First-principles data

According to PBE+D3(BJ), a two-dimensional crystal of β-gallium selenide (space group P6_3/mmc) (1L nanosheet) has an ionization potential of 5.84 eV. In experiments on GaSe (phase not stated), the ionisation energy is 5.4 eV.
At the LAK level, a neutral S interstitial (S(i)) in zirconium silicon sulfide (space group P4/nmm) (24-site supercell, all Δμ = 0 relative to the elemental phases) (remark: doubtful: it includes the strain energy of another functional's geometry) shows a defect formation enthalpy ΔH_f of 5.40 eV.
At the GGA-PBEsol level, a thin (010)-oriented layer of Sc2Pt3Si2 (thickness ≈ 9 Å, Hf substituted for the outermost Sc) shows a density of states within about 0.2 eV of the Fermi energy of 0.398 states/eV per atom.
According to RPBE, TiTaO4 (space group Cmmm) has a magnetization M of 0.14 μ_B/atom.
At the PBEsol+D3(BJ) level, LiLaBi2 (space group P4/nmm) shows a density of states within about 0.2 eV of the Fermi energy of 0.310 states/eV per atom.
According to GGA-PBE, the (100) surface of TiVSi2 (space group Immm) (3.4 Å film) has a density of states within about 0.2 eV of the Fermi energy of 0.971 states/eV per atom.
According to PBE0, the (11-20) facet of Pb5SSe2Te2 (space group R3m) (d_slab = 8.8 Å) has a calculated electronic band gap of 2.14 eV.
According to PET-OMat-S (machine-learned potential), Ta on the Nb site (TaNb) in NbMoS4 (space group Pmma) (1-in-4 replacement) (remark: doubtful: it includes the strain energy of another functional's geometry) has a substitution energy of -0.10 eV.
According to GGA-PBE, Pb substituting for As in Pd5CdAs (space group P4/mmm) (1 in 4) has a substitution energy of 1.69 eV.
According to WC, the (110) facet of antifluorite magnesium silicide (d_slab = 4.5 Å) has an ionization potential of 3.81 eV.
At the HSE level, a neutral Hf vacancy (site 2 of 2) in SnHf2SiO8 (space group Imm2) (24-atom cell) shows a calculated widest band gap in the vicinity of the Fermi level of 1.520 eV, a calculated E_gap (HOMO-LUMO) of 0.000 eV, a total spin magnetic moment of the cell of 4 μ_B and a maximum site-projected spin moment of 0.661 μ_B.
According to GGA-PBE, ScTaPb3Ge (space group C2) has a volume per atom of 23.2 Å³ per atom.
According to MACE-MPA-0 (machine-learned potential), Mn3Co3AsSb2 (space group P-62m) has a bulk elastic modulus of 111 GPa.
At the GGA-PBE level, the (010) facet of ordered RuP0.5As0.5 (space group Pmc2_1) (d_slab = 19.5 Å) shows an E_surf of 1.87 J/m^2.
At the PBE+D3(BJ) level, a two-dimensional crystal of MoSeTe (space group P3m1) (1L nanosheet) (remark: doubtful) shows an E_vac − E_CBM of 4.11 eV.
According to SevenNet-l3i5 (machine-learned potential), zinc-blende gallium nitride has a polycrystalline P-wave velocity of 7.056 km s⁻¹, a transverse acoustic velocity v_T in polycrystalline form of 3.888 km s⁻¹ and a Debye temperature (elastic) of 567.2 K. In the lab, GaN (P63mc) shows a longitudinal speed of sound of 7.8 km/s (from the single-crystal elastic constants), a transverse speed of sound of 4.44 km/s (from the single-crystal elastic constants) and a Debye temperature of 592 K (calorimetric, T→0 limit from published cryogenic heat capacities).
At the GGA-PBE level, Ba4SrAl9 (space group R3m) shows a ΔH_f of -0.24 eV/atom.
At the GGA-PBEsol level, the (001) facet of orthorhombic iron ditelluride (d_slab = 9.6 Å) shows a density of states within about 0.2 eV of the Fermi energy of 0.607 states/eV per atom, a spin polarization near E_F of -70.71 % and a maximum site-projected spin moment of 1.931 μ_B.
According to GGA-PBEsol, the (010) facet of InGa2As3 (space group Cmc2_1) (d_slab = 3.5 Å) has an E_vac − E_CBM of 3.61 eV.
According to PW91, a sheet of GeSe has a calculated electronic band gap of 1.18 eV.
At the GFN1-xTB (tight binding) level, neutral interstitial F (F(i)) in Si4CGe3 (space group Amm2) (calculated in a cell of 32 atoms) shows a density of states within about 0.4 eV of the Fermi energy of 0.212 states/eV per atom.
At the GGA-PBEsol level, ordered Zr0.5Ti0.5N (space group P-6m2) shows a density of states within about 0.2 eV of the Fermi energy of 0.273 states/eV per atom.
At the GGA-PBEsol level, the (001) facet of CrB-type calcium monosilicide (space group Cmcm) (d_slab = 5.8 Å) shows an E_surf of 1.02 J/m^2.
According to GGA-PBEsol, Al substituting for Si in HfVSi (space group P4/nmm) (1 in 8) has a substitution energy of 1.80 eV.
At the GGA-PBEsol level, GaVC2 (space group P3m1) (remark: doubtful) shows a ΔH_f of 0.50 eV/atom.
At the GGA-PBE level, Sn on the In site (SnIn) in ordered In0.5Ga0.5N (space group P-4m2) (at a (001) biaxial strain of -0.5% (ordered structure's axes), site fraction 1/8) shows a calculated widest band gap in the vicinity of the Fermi level of 0.248 eV and a calculated E_gap (HOMO-LUMO) of 0.000 eV. Measurements on In0.5Ga0.5N (alloy, wurtzite, P63mc) find a band gap of 1.75 eV (film, 295 K, optical absorption).
At the LDA level, a sheet of Bi6Te6SeS2 (remark: doubtful: it includes the strain energy of another functional's geometry) shows a ΔH_f of -0.22 eV/atom.
According to PET-OMAD-S (machine-learned potential), Zr2TiC3 (space group Immm) has a mixing energy relative to ZrC and TiC in the Fm-3m structure of 62.12 meV atom⁻¹.
At the r²SCAN level, the (001) facet of β-tungsten monoboride (space group Cmcm) (d_slab = 9.3 Å) (remark: doubtful: it includes the strain energy of another functional's geometry) shows an E_surf of 3.57 J/m^2.
At the GGA-PBEsol level, BST50 (space group P4/mmm) shows an electron band mass of 0.54 m0.
At the GGA-PBEsol level, a thin (110)-oriented layer of lead selenide (thickness ≈ 9 Å, Sn substituted for the outermost Pb) shows an avg. NN distance r_NN of 2.814 Å, a thickness d from the bottommost to the topmost atom of 6.243 Å and a nearest-neighbour separation between a substitutional atom and the host film of 2.786 Å.
At the r²SCAN+rVV10 level, HfSnS2Se2 (space group P2/m) shows a density of states within about 0.2 eV of the Fermi energy of 0.096 states/eV per atom.